Simulation summary

Formula  Symmetry  Method  Volume per atom [Å³ per atom]  expt.
Bi2Te3  P-3m1  rev-vdW-DF2  35.8  Bi2Te3 (R-3m): volume 33.87 Å³/atom (diffraction)
CrPd4Au3  I4/mmm  TM  15.4  -